Computed values

orthorhombic K2 Pt3 Se4 in Fmmm, #69 | vdW-DF3-opt2 (remark: doubtful: it relaxed to a cell whose proportions differ from the given one's by over 8%) | computed energy band gap 0.62 eV
Mg3ZnTe4 in P-43m, +1.5% biaxial strain in the (111) plane | MS1 | computed energy band gap 2.19 eV
tetragonal Ga2 In1 N4 Y1 in I$\bar{4}$, #82, -1.2% equibiaxial strain in (001) | DD-RSH-CAM | computed energy band gap 2.81 eV
monoclinic Ag2 Cd2 Cl1 I5 in Cm, #8 | HSE | computed energy band gap 2.77 eV
AlB2-type niobium diboride in P6/mmm, #191 | r2SCAN+D3(BJ)+SOC | computed energy band gap 0.00 eV [experiment: band gap 0 eV (a metal, no gap)]
cubic Cu4 Nb1 Rh1 in F$\bar{4}$3m, #216, under 3 GPa pressure | r2SCAN-L | computed energy band gap 0.00 eV
WNbC2 in Pmm2, on the lattice of WMoC2 | WC | computed energy band gap 0.00 eV
rhombohedral Al5 N2 P3 in R3m, #160, lattice parameters set to Al$_{5}$N$_{2}$As$_{3}$ values | optB88-vdW | computed energy band gap 0.00 eV
orthorhombic barium tin oxide (BaSnO$_{3}$) in Pnma, #62 | DD-RSH-CAM | computed energy band gap 5.82 eV [experiment: BaSnO3 (perovskite, Pm-3m): band gap 3.1 eV]
rhombohedral nickel monosulfide (NiS) in R$\bar{3}$m, #166 | optB86b-vdW | computed energy band gap 0.00 eV [experiment: NiS (hexagonal NiAs-type, low-temperature phase, P63/mmc): band gap 0.15 eV (single crystal, optical reflectivity)]
hexagonal zirconium(IV) telluride (ZrTe$_{2}$) in P6$_{3}$mc, #186, lattice parameters set to TiTe$_{2}$ values | HSE12 | computed energy band gap 0.00 eV
cubic Ca1 F6 Rb2 Zn1 in Fm$\bar{3}$m, #225 | PBEsol0 | computed energy band gap 8.54 eV
cubic Y1 Zn3 in Pm$\bar{3}$m, #221 | DFT-LDA | computed energy band gap 0.00 eV
monoclinic Ag2 Ba1 S2 Si1 Te2 in C2, #5, +2.4% equibiaxial strain in (001) | GGA-PBEsol | computed energy band gap 0.52 eV
Cd2Hg2SeTe3 in Pmm2 | TPSSh | computed energy band gap 0.48 eV
monoclinic As1 S3 Zn1 in C2/m, #12 | optB86b-vdW | computed energy band gap 1.50 eV